Computed values

1. CaMg₃Zn₈ (#8): HSE N(E) within ~0.4 eV of EF 0.256 states/eV per atom
2. L10 CoPt (P4/mmm): r²SCAN N(E) within ~0.4 eV of EF 0.814 states/eV per atom, spin polarisation near the Fermi level -62.65 %, maximum spin magnetic moment on a single atom 2.142 Bohr magnetons [experimental value: ordered moment 1.7 μB (for Co, on a powder)]
3. Ag₄GaSn (#12), neutral point defect Agᵢ, 24-atom cell: HSE N(E) within ~0.4 eV of EF 0.243 states/eV per atom
4. IrRh₉Ti₂ (#123), neutral point defect Vac_{Rh} (site 4 of 4), 48-atom cell: HISS N(E) within ~0.4 eV of EF 0.518 states/eV per atom
5. Bi₂Cd (#98), point defect Ga_{Cd}, 1 in 8: GGA-PBEsol N(E) within ~0.4 eV of EF 0.229 states/eV per atom
6. CGaZr₂ (#166): GGA-PBEsol N(E) within ~0.4 eV of EF 0.389 states/eV per atom
7. Ca3Mg3In8 (C2/m), neutral Mg vacancy (next to 6 In and 2 Mg), 28-atom cell: r²SCAN N(E) within ~0.4 eV of EF 0.323 states/eV per atom
8. Cu₄La₃O₂P₄ (#139): N12 N(E) within ~0.4 eV of EF 0.292 states/eV per atom
9. D0c AlPt₃: HSE N(E) within ~0.4 eV of EF 0.389 states/eV per atom
10. Mg3RhAl3Si2 (P31m), neutral Rh-on-Si antisite, 54-atom cell: HSE (remark: doubtful) N(E) within ~0.4 eV of EF 0.265 states/eV per atom
11. Al₅InSc₆ (#12): LDA N(E) within ~0.4 eV of EF 0.579 states/eV per atom
12. Zr3Cr2N5 (C2/m): SOGGA N(E) within ~0.4 eV of EF 0.386 states/eV per atom, spin polarisation near the Fermi level -6.05 %, maximum spin magnetic moment on a single atom 2.300 Bohr magnetons
13. Mn5FePt2Ni8 (P-1): r²SCAN N(E) within ~0.4 eV of EF 0.528 states/eV per atom, spin polarisation near the Fermi level -39.88 %, maximum spin magnetic moment on a single atom 3.794 Bohr magnetons
14. GeNiPd (#129): PBEsol+SOC N(E) within ~0.4 eV of EF 0.224 states/eV per atom
15. AsSn₃Te₂ (#2): SOGGA N(E) within ~0.4 eV of EF 0.446 states/eV per atom
16. Pd₅SnTe₂, neutral point defect Vac_{Pd} (10-fold site) in a sheet, 32-atom cell: r²SCAN N(E) within ~0.4 eV of EF 0.432 states/eV per atom
17. ordered NbW₀.₅Mo₀.₅Se₄ (#156), vanadium incorporated on the niobium sublattice (site 1 of 2), 1 in 8: rVV10 N(E) within ~0.4 eV of EF 0.357 states/eV per atom, spin polarisation near the Fermi level -3.88 %, maximum spin magnetic moment on a single atom 1.234 Bohr magnetons
18. B₄Rh₃Sc (#176): HSE N(E) within ~0.4 eV of EF 0.131 states/eV per atom
19. AsLuPt (#194), point defect Si_{As}, 8.33% Si: HSE N(E) within ~0.4 eV of EF 0.220 states/eV per atom
20. BaGe₄Rh₆ (#187), neutral point defect Geᵢ, 33-atom cell: r2SCAN+SOC N(E) within ~0.4 eV of EF 0.379 states/eV per atom
21. Ir2Pt2Ni (C2/m): GGA-PBEsol N(E) within ~0.4 eV of EF 1.411 states/eV per atom, spin polarisation near the Fermi level -4.28 %, maximum spin magnetic moment on a single atom 0.211 Bohr magnetons, energy relative to the composition-weighted average of Ir₄Ni and Pt₄Ni in their R3̄m forms 71.34 meV atom⁻¹
22. Zr3Fe2Ir (P4/mmm): GGA-PBEsol N(E) within ~0.4 eV of EF 0.678 states/eV per atom, spin polarisation near the Fermi level 30.71 %, maximum spin magnetic moment on a single atom 0.745 Bohr magnetons
23. SbSc₄Te₄ (#12), neutral point defect Vac_{Te} (5-fold site), 27-atom cell: r²SCAN N(E) within ~0.4 eV of EF 0.454 states/eV per atom
24. ScZn₃Zr₂ (#123): HSE N(E) within ~0.4 eV of EF 0.521 states/eV per atom